Task: estimate the r2SCAN+SOC result for Cu3Ga (Fm-3m, no. 225).
Answer: enthalpy of formation -0.09 eV/atom

Task: estimate the HSE06+D3 result for Mg2CdI6 (C2/m, no. 12).
Answer: calculated band gap Eg 3.47 eV

Q: What does r²SCAN give for Ti4RuAu (P4/mmm, no. 123) (uniaxial strain ε = +2.4% along [001]) (remark: doubtful)?
A: The E_strain is 3.147 meV/atom.

Task: estimate the PBEsol+DMFT result for La2NiO4 (I4/mmm) (+1.8% shear strain between [100] and [001]) (remark: not the ground state).
Answer: largest lasting magnetic moment of any d shell in the paramagnetic regime 1.826 Bohr magnetons and maximum instantaneous local moment of a d shell 1.881 Bohr magnetons

Q: What does PET-OMat-S (machine-learned potential) give for MoMnIrGe (F-43m, no. 216)?
A: The K0 is 219 GPa.

Q: What does GGA-PBEsol give for Sr6N2BiAs (Fm-3m, no. 225) (remark: doubtful: the gap is so narrow that the bands may be inverted)?
A: The hole conductivity effective mass (directional harmonic mean) is 0.146 m_e.

Q: What does mBEEF give for La5ScSb6 (C2/m, no. 12)?
A: The N(E) within ~0.4 eV of EF is 0.132 states/eV per atom.

Task: estimate the GGA-PBEsol result for Ni7PtAl4 (Pm, no. 6).
Answer: mean atomic volume 11.6 Å³/atom

Q: What does GGA-PBEsol give for Cd2Zn2TeS3 (Cm, no. 8)?
A: The calculated band gap Eg is 0.86 eV.

Q: What does MACE-MPA-0 (machine-learned potential) give for ReNiZn4Cd2 (P4/mmm, no. 123) (remark: without LO-TO splitting)?
A: The highest phonon wavenumber at q = 0 (without LO–TO splitting) is 195 cm-1.

Task: estimate the GGA-PBEsol result for Ni4BiSn2Sb (I4/mmm, no. 139).
Answer: enthalpy of formation 0.08 eV/atom

Task: estimate the PET-OMat-S (machine-learned potential) result for V2Al (I4/mmm, no. 139).
Answer: isotropic shear modulus μ (Hill approximation) 72.07 GPa, Hill-averaged Young's modulus 186.3 GPa, elastic stiffness c11 223.7 GPa, elastic stiffness c12 157.5 GPa, elastic stiffness c13 97.88 GPa and elastic stiffness c33 206.1 GPa

Task: estimate the r²SCAN result for La2BiAsO4Te2 (Amm2, no. 38).
Answer: CBM effective mass 0.18 m_e

Task: estimate the GGA-PBEsol result for Ga2Se3 (gallium(III) selenide) (P61, no. 169) ((10-10) in-plane biaxial strain of +0.5%).
Answer: CBM effective mass 0.12 m_e

Q: What does GGA-PBEsol give for ZrMoWO8 (Cm, no. 8) (uniaxial strain ε = -0.75% along [010]) (remark: doubtful)?
A: The hole conductivity effective mass (directional harmonic mean) is 1.988 m_e.

Task: estimate the GGA-PBEsol result for Na2IrF6 (sodium hexafluoroiridate(IV)) (P-31m, no. 162) ((0001) in-plane biaxial strain of +0.5%).
Answer: N(E) within ~0.2 eV of EF 0.839 states/eV per atom, spin polarization around the Fermi energy -98.06 %, largest atomic spin magnetic moment 0.553 Bohr magnetons, E_strain 0.128 meV/atom and mean in-plane stress (negative in compression) 0.277 GPa

Task: estimate the GGA-PBEsol result for Bi2InS4I (C2/m, no. 12) ((001) in-plane biaxial strain of +3%).
Answer: E_strain 10.85 meV/atom and mean in-plane stress (negative in compression) 2.144 GPa

Task: estimate the GGA-PBEsol result for YSc2Ga2N5 (R3m, no. 160).
Answer: mean atomic volume 11.1 Å³/atom

Task: estimate the MGGAC result for LaInOSe2 (P4/nmm, no. 129).
Answer: CBM effective mass 1.00 m_e

Q: What does PBEsol+D3(BJ) give for Ge3Cl8 (F-43c, no. 219) (at 6 GPa)?
A: The CBM effective mass is 1.72 m_e.

Task: estimate the vdW-DF-cx result for TaNbTe (P4mm, no. 99).
Answer: enthalpy of formation -0.22 eV/atom

Task: estimate the r²SCAN result for ordered InP0.8Sb0.2 (I-4m2, no. 119) (uniaxial strain ε = -1.5% along [001]).
Answer: avg. transverse strain εT 0.533 %

Task: estimate the r²SCAN result for MnNi2P (P4/mmm, no. 123).
Answer: N(E) within ~0.4 eV of EF 0.564 states/eV per atom and largest atomic spin magnetic moment 3.486 Bohr magnetons

Q: What does r²SCAN give for L12 Fe3Ga (Pm-3m, no. 221) (uniaxially strained by +1.5% along [111], zero transverse strain)?
A: The net magnetization is 1.83 μB per atom.

Q: What does PET-MAD-S 1.6 (machine-learned potential) give for Ta3Si (I-4)?
A: The mean atomic volume is 16.8 Å³/atom.

In experiments on unstrained Bi2Te2S (R-3m), the band gap is 0.22 eV (polycrystal, from the Seebeck coefficient against temperature).
Q: What does LDA give for tetradymite (Bi2Te2S) (R-3m) (+6.75% shear strain between [1-100] and [0001])?
A: The calculated band gap Eg is 0.19 eV.

Q: What does LAK give for RuCoCu2Al6 (P3m1, no. 156)?
A: The N(E) within ~0.2 eV of EF is 0.344 states/eV per atom.

As measured, Co2B (Al2Cu type, I4/mcm) has a saturation moment per atom of 0.507 μB (bulk magnetic measurements).
Q: What does OFR2 give for Co2B (dicobalt boride) (Fddd, no. 70)?
A: The net magnetization is 0.75 μB per atom.

Task: estimate the r²SCAN result for CuAlTe2 (copper aluminum ditelluride) (I-42d, no. 122) (uniaxial strain ε = -0.8% along [100]).
Answer: E_strain 0.277 meV/atom and uniaxial stress (+ tensile, − compressive) -0.233 GPa

Task: estimate the r²SCAN result for AuGe4 (Ccce, no. 68) (remark: doubtful: the k-mesh, or the interpolation on it, may be too coarse).
Answer: N(E) within ~0.2 eV of EF 0.399 states/eV per atom

Q: What does BLYP+SOC give for Ta2WFe (P4/mmm, no. 123) (antiferromagnetic order between adjacent (100) planes)?
A: The N(E) within ~0.4 eV of EF is 0.753 states/eV per atom, the largest atomic spin magnetic moment is 0.580 Bohr magnetons and the largest orbital moment magnitude on any atom is 0.040 Bohr magnetons.

Task: estimate the r²SCAN result for Sc2NiAlO6 (R3, no. 146).
Answer: N(E) within ~0.2 eV of EF 0.408 states/eV per atom, spin polarization around the Fermi energy 100 % and largest atomic spin magnetic moment 0.979 Bohr magnetons